Computed values

ZrSnO4 (space group I41md) by HSE06 → computed E_g^dir 4.05 eV
hexagonal Mo12W13Se24S26 (space group P-6) by HSE06+D3 → computed E_g^dir 1.55 eV, computed band gap including spin-orbit coupling 1.44 eV, mass density 7.48 g cm⁻³, decomposition energy ΔE_d (compound minus competing phases) 25 meV/atom
orthorhombic HfO2 (hafnium oxide) (space group Pmn2_1) by HSE06 → computed E_g^dir 5.81 eV, mass density 10.46 g cm⁻³, decomposition energy ΔE_d (compound minus competing phases) 45 meV/atom [experimental value: HfO2 (monoclinic, P21/c): smallest direct gap = 5.61 eV (powder, 300 K, diffuse reflectance); HfO2 (phase not stated): density = 10.108 g/cm³ (X-ray diffraction)]
rhombohedral NaBO2 (space group R-3m) by HSE06 → computed E_g^dir 6.15 eV
α-AlF3 by HSE06 → computed E_g^dir 10.53 eV [experimental value: band gap = 11.0 eV (approximate value)]
tetragonal Cs2InGaTe4 (cesium indium gallium telluride) (space group I-42m) by HSE06 → computed E_g^dir 2.28 eV
Ag2BeSnTe4 (space group I-4) by HSE06+D3 → computed E_g^dir 1.35 eV, mass density 6.19 g cm⁻³, decomposition energy ΔE_d (compound minus competing phases) 45 meV/atom
NaGeTaO5 (space group C2/c) by HSE06 → computed E_g^dir 5.16 eV, computed band gap including spin-orbit coupling 5.14 eV